SCAN run on Hf2Ru (I4/mmm) finished: density of electronic states g(E) within roughly 0.2 eV on either side of the Fermi level = 0.927 states/eV per atom, Fermi velocity averaged over the Fermi surface = 3.622 10⁵ m/s
LDA run on tetragonal MoIr4Al5 (P4/mmm) finished: density of electronic states g(E) within roughly 0.2 eV on either side of the Fermi level = 0.448 states/eV per atom
PBEsol+SOC run on HfZrMn4 (F-43m), +1% uniaxial strain along [110] finished: density of electronic states g(E) within roughly 0.2 eV on either side of the Fermi level = 1.083 states/eV per atom, largest on-site spin moment = 0.876 μ_B, maximum absolute m_orb over all atomic sites = 0.011 μ_B
PBEsol run on tetragonal V2MoRh (P4/mmm) finished: density of electronic states g(E) within roughly 0.2 eV on either side of the Fermi level = 1.150 states/eV per atom, Fermi velocity averaged over the Fermi surface = 2.994 10⁵ m/s, Hill-averaged shear modulus GH = 91.30 GPa, Hill Young's modulus EH = 244.2 GPa, single-crystal elastic constant C11 = 370.1 GPa, single-crystal elastic constant C12 = 185.6 GPa
r²SCAN run on SrCuZn2Sn (Imm2) finished: density of electronic states g(E) within roughly 0.2 eV on either side of the Fermi level = 0.432 states/eV per atom, free-carrier plasma energy averaged over all directions = 5.647 eV, bulk resistivity × MFP, directional mean = 12.29 10⁻¹⁶ Ω m²
optB88-vdW run on rhombohedral ZrTe2 (R-3m) finished: density of electronic states g(E) within roughly 0.2 eV on either side of the Fermi level = 0.333 states/eV per atom
HSE12s run on trigonal GeSiC (P3m1) finished: density of electronic states g(E) within roughly 0.2 eV on either side of the Fermi level = 0.145 states/eV per atom
PBEsol run on tetragonal Ag2CuAsTe4 (I-4), (110) plane strained biaxially by -1% finished: density of electronic states g(E) within roughly 0.2 eV on either side of the Fermi level = 0.328 states/eV per atom, strain-induced change in total energy = 1.249 meV/atom, direction-averaged in-plane stress σip (positive for tension) = -0.705 GPa
PBEsol+U+SOC run on orthorhombic Sc3SeP2 (Immm) finished: density of electronic states g(E) within roughly 0.2 eV on either side of the Fermi level = 0.287 states/eV per atom
vdW-DF3-opt2 run on orthorhombic Sr3In2SnGe (Imm2) finished: density of electronic states g(E) within roughly 0.2 eV on either side of the Fermi level = 0.310 states/eV per atom
PBEsol run on rhombohedral Ag3AuSe2 (R32), -1% strain applied along the [11-20] axis finished: density of electronic states g(E) within roughly 0.2 eV on either side of the Fermi level = 0.066 states/eV per atom, strain-induced change in total energy = 0.154 meV/atom, tension-positive uniaxial stress = -0.231 GPa
HSE06 run on hexagonal Ti2Al (P63/mmc), cell parameters taken from Ti2Sn finished: density of electronic states g(E) within roughly 0.2 eV on either side of the Fermi level = 0.679 states/eV per atom
r²SCAN run on tetragonal SrAgO2 (P4/mmm) finished: density of electronic states g(E) within roughly 0.2 eV on either side of the Fermi level = 0.153 states/eV per atom, Fermi velocity averaged over the Fermi surface = 8.421 10⁵ m/s, Hill-averaged shear modulus GH = 53.59 GPa, Hill Young's modulus EH = 137.5 GPa, single-crystal elastic constant C11 = 277.4 GPa, single-crystal elastic constant C12 = 112.2 GPa
r²SCAN+rVV10 run on tetragonal Ba2MnZn2As2O2 (I4/mmm), (001) in-plane biaxial strain of +1%, no out-of-plane cell relaxation finished: density of electronic states g(E) within roughly 0.2 eV on either side of the Fermi level = 0.052 states/eV per atom, spin polarisation near the Fermi level = 45.29 %, largest on-site spin moment = 4.191 μ_B, strain-induced change in total energy = 2.509 meV/atom, direction-averaged in-plane stress σip (positive for tension) = 2.068 GPa
r²SCAN run on orthorhombic RuB2 (Pmmn), (010) plane strained biaxially by +1% finished: density of electronic states g(E) within roughly 0.2 eV on either side of the Fermi level = 0.204 states/eV per atom, free-carrier plasma energy averaged over all directions = 3.608 eV, bulk resistivity × MFP, directional mean = 19.36 10⁻¹⁶ Ω m², strain-induced change in total energy = 3.510 meV/atom, direction-averaged in-plane stress σip (positive for tension) = 6.072 GPa
MS2 run on Sr2Au (Fm-3m), on the lattice of Sr2Ir finished: density of electronic states g(E) within roughly 0.2 eV on either side of the Fermi level = 1.009 states/eV per atom, Fermi velocity averaged over the Fermi surface = 3.882 10⁵ m/s
r²SCAN run on tetragonal Sc4CNO2 (I4/mmm) finished: density of electronic states g(E) within roughly 0.2 eV on either side of the Fermi level = 0.182 states/eV per atom
HSE06 run on tetragonal CuZr2As3 (P-4m2) finished: density of electronic states g(E) within roughly 0.2 eV on either side of the Fermi level = 0.243 states/eV per atom, Hill-averaged shear modulus GH = 49.99 GPa, Hill Young's modulus EH = 131.7 GPa, single-crystal elastic constant C11 = 200.9 GPa, single-crystal elastic constant C12 = 91.62 GPa, single-crystal elastic constant C13 = 75.80 GPa
HSE12s run on rhombohedral InGa2 (R-3m) finished: density of electronic states g(E) within roughly 0.2 eV on either side of the Fermi level = 0.309 states/eV per atom, Fermi velocity averaged over the Fermi surface = 12.70 10⁵ m/s
r²SCAN-L run on trigonal SnGe (P3m1) finished: density of electronic states g(E) within roughly 0.2 eV on either side of the Fermi level = 0.135 states/eV per atom
WC run on D03 Fe3Ge finished: density of electronic states g(E) within roughly 0.2 eV on either side of the Fermi level = 0.839 states/eV per atom, Fermi velocity averaged over the Fermi surface = 3.345 10⁵ m/s, spin polarisation near the Fermi level = -26.53 %, largest on-site spin moment = 2.528 μ_B; vs measured: Fe3Ge (Pm-3m): ordered moment = 2.2 μB (for Fe, by magnetisation measurements)
AM05 run on L10 PdCu (P4/mmm) finished: density of electronic states g(E) within roughly 0.2 eV on either side of the Fermi level = 0.999 states/eV per atom, Fermi velocity averaged over the Fermi surface = 2.995 10⁵ m/s
LDA run on cubic Mn3Pb (Pm-3m) (remark: not the ground state) finished: density of electronic states g(E) within roughly 0.2 eV on either side of the Fermi level = 1.374 states/eV per atom, Fermi velocity averaged over the Fermi surface = 2.033 10⁵ m/s, spin polarisation near the Fermi level = -33.98 %, largest on-site spin moment = 3.360 μ_B
LDA run on CoPt (P4/nmm), on the lattice of RuPt finished: density of electronic states g(E) within roughly 0.2 eV on either side of the Fermi level = 1.125 states/eV per atom, Fermi velocity averaged over the Fermi surface = 3.514 10⁵ m/s, spin polarisation near the Fermi level = -53.36 %, largest on-site spin moment = 1.803 μ_B; vs measured: CoPt (P4/mmm): ordered moment = 1.7 μB (for Co, on a powder)